1. Cd3HgZn2Te6 in Cm: r2SCAN+SOC average volume per atom 32.9 Å³/atom
2. Cd3SSeTe in Imm2: mTASK calculated lowest direct bandgap 2.040 eV
3. MoP in P-6m2: PET-OMat-S (machine-learned potential) (remark: without LO-TO splitting) highest phonon wavenumber at q = 0 (without LO–TO splitting) 403 cm-1; vs measured: highest zone-centre phonon = 409 cm⁻¹ (single crystal, Raman at room temperature)
4. Pt2As in I4/mmm: PBEsol in-plane ρλ product 28.48 10⁻¹⁶ Ω m², (ρλ)_c 6.988 10⁻¹⁶ Ω m²